Formula, Symmetry, System, Functional, Remark, Result, expt.
AlNO4, "I-4, #82", -, PBE0@PBE, -, calculated energy band gap 8.56 eV, -
LiCuBr2, -, "free-standing 2D crystal, in-plane uniaxial ε = -1%, ⊥ shortest lattice translation", DFT (PBE), doubtful: the reference from which the result counts may be unsound, E_vac − E_CBM 3.16 eV, -
Ti2ZrCN2, P3m1, "+2% uniaxial strain along [1-100], other dimensions held", r2SCAN meta-GGA, -, mean nearest-neighbour (NN) spacing 2.178 Å; minimum first-shell distance around C 2.167 Å; maximum first-shell C–neighbour separation r_max 2.281 Å, -
CdMgSSe, "P3m1, #156", -, B3LYP, -, calculated minimum vertical band gap 2.603 eV, -
Co3Pd5Ni2, "P3m1, #156", -, DFT (PBE), -, calculated energy band gap 0.00 eV, -
ordered Ta0.25Nb0.75P, "R-3m, #166", -, DFT (PBEsol), -, enthalpy of formation -0.65 eV atom⁻¹, -
Ba2AlSbO6, P4/mmm, -, SevenNet-l3i5 (machine-learned potential), -, bulk modulus 137 GPa, -
ordered GaTe0.5Se0.5, "R3m, #160", -, r2SCANh, "doubtful: the step to a band edge, which was taken from another method's bands, may not hold here", calculated energy band gap 0.92 eV, "GaTe0.5Se0.5 (alloy, monoclinic, C2/m): band gap = 1.8 eV (nanostructure, photoluminescence)"
Si2N2O, Imm2, -, r2SCAN meta-GGA, doubtful, hole effective mass (harmonic mean over directions) 2.233 m_e, -
ordered Sn0.0625Si0.4375Ge0.5, "Pm, #6", +1% (100) biaxial strain, DFT (PBEsol), -, lattice constant a 6.831 Å; cell parameter along the b axis 4.007 Å; cell parameter along the c axis 13.28 Å; ρ 4.163 g/cc; mean nearest-neighbour (NN) spacing 2.414 Å; minimum first-shell distance around Si 2.360 Å, -
HfWO5, "I4mm, #107", at a pressure of 5 GPa, HSE06@PBE, -, calculated minimum vertical band gap 3.361 eV, -
Si6Ge5C, "Cm, #8", +5.4% shear deformation between [001] and [010], DFT (PBEsol), -, E_strained − E_unstrained 11.82 meV per atom; shear component of the stress tensor 3.654 GPa, -
NiSi2, Fm-3m, -, DFT (PBEsol), -, enthalpy of formation -0.44 eV atom⁻¹, formation enthalpy = -87.7 kJ/mol (thermochemical value of Oelsen and Samson-Himmelstjerna)
Mn3Zn9Si, P63/mmc, -, DFT (PBE), -, net magnetic moment μ 0.55 μB/atom, -
PdCo2Ni, "Pmm2, #25", -, r2SCAN meta-GGA, -, calculated energy band gap 0.00 eV, -
ordered NiGe0.25Si0.75, "P21, #4", at a pressure of 6 GPa, DFT (PBEsol), -, cell volume per atom 11.8 Å³/atom, -
ZnSnNAs, "R3m, #160", -, PET-OMAD-S (machine-learned potential), without LO-TO splitting, highest Γ-point phonon frequency 450 1/cm, -
FeV2O6, C2/m, -, DFT (PBEsol), -, avg. NN distance at the Fe site (6 neighbors) 2.036 Å, -
Sc2OSeTe, "Cm, #8", -, DFT (PBE), doubtful: it includes the strain energy of another functional's geometry, energy relative to the ordered R3m structure -38.07 meV per atom, -
CdI2-type nickel(IV) oxide, -, -0.75% (0001) biaxial strain, PET-OMAD-S+D3(BJ) (machine-learned potential), without LO-TO splitting, highest Γ-point phonon frequency 651 1/cm, -
W2Mo2S3Se5, "Cm, #8", +1% (100) biaxial strain, r2SCAN+rVV10, -, calculated minimum vertical band gap 1.357 eV, -
ScInCS, "P3m1, #156", -, vdW-DF-cx, -, cell volume per atom 20.8 Å³/atom, -
Nd7Fe4B9, "C2/m, #12", -, DFT (PBE), -, cell volume per atom 18.0 Å³/atom, -
B1 caesium chloride, -, -, DFT (PBEsol), -, ε_s 6.0, CsCl (Pm-3m): static permittivity = 7.2 (infrared reflectivity oscillator fit)
BiSbSTe2, "R3m, #160", -, optB88-vdW, -, Hill shear modulus 18.15 GPa; Young's modulus E in the Hill approximation 45.33 GPa; elastic constant C11 74.79 GPa; elastic constant C12 19.45 GPa; elastic constant C13 18.39 GPa, -
arsenic(V) fluoride, "I4/m, #87", -0.8% (001) biaxial strain, SevenNet-0+D3(BJ) (machine-learned potential), -, cell volume per atom 13.7 Å³/atom, unstrained AsF5 (P63/mmc): volume = 15.42 Å³/atom (diffraction)
DyLaRu6C4, "P6/mmm, #191", +1.2% (11-20) biaxial strain, DFT (PBE), -, lattice constant a 5.566 Å; cell parameter along the c axis 5.885 Å; ρ 10.15 g/cc; mean nearest-neighbour (NN) spacing 2.290 Å; minimum first-shell distance around C 2.154 Å; maximum first-shell C–neighbour separation r_max 2.207 Å, -
La2BiScO6, "P4/mmm, #123", -, PET-OMat-S (machine-learned potential), without LO-TO splitting, highest Γ-point phonon frequency 651 1/cm, -
InGa2AlO6, "R3, #146", uniaxial strain ε = -1% along [0001], HSE06@PBE, -, calculated energy band gap 4.07 eV, -
SnSc2Te4, -, free-standing 2D crystal, DFT (PBEsol), -, valence band maximum below the vacuum level 5.04 eV, -
wurtzite indium monophosphide, "P63mc, #186", -, GFN1-xTB (tight binding), -, cell volume per atom 26.7 Å³/atom, InP (F-43m): volume = 25.03 Å³/atom (diffraction)
titanium orthosilicate, "C2, #5", +1% (001) biaxial strain, RPBE, -, calculated minimum vertical band gap 3.836 eV, -